monoclinic hafnium oxide, at 6 GPa; LDA; calculated smallest direct gap: 4.008 eV [measured: HfO2 (monoclinic, P21/c) at ambient pressure: smallest direct gap 5.61 eV (powder, 300 K, diffuse reflectance)]
ordered ZnSe$_{0.5}$Te$_{0.5}$ (P3m1, #156); PBEsol; volume: 25 Å³/atom
Sn$_{2}$Ir$_{2}$Cd (P-3m1, #164); LDA+SOC (remark: doubtful: it includes the strain energy of another functional's geometry); formation energy: -0.1 eV/atom
Li$_{2}$RbPBr$_{6}$ (R-3, #148); PBEsol; volume: 31 Å³/atom
eta-Sn$_{4}$Au (Ccce, #68); r2SCAN; lowest optical phonon at the zone centre (negative if imaginary): 32.18 cm⁻¹
GaInSc$_{2}$LuN$_{5}$ (Imm2, #44); r2SCAN-L (remark: doubtful: it includes the strain energy of another functional's geometry); energy of mixing from Sc3InGaN5 and Lu3InGaN5 in the Imm2 structure: 15.51 meV/atom
ordered BaPdTe$_{0.75}$Se$_{0.25}$ (Imm2, #44), +3% biaxial strain in the (010) plane; r2SCAN; energy relative to the unstrained cell: 20.75 meV/atom; mean in-plane stress, positive in tension: 3.680 GPa
VTiTaN$_{3}$ (P3, #143); PET-OMat-S (machine-learned potential) (remark: without LO-TO splitting); highest zone-center phonon: 672 cm-1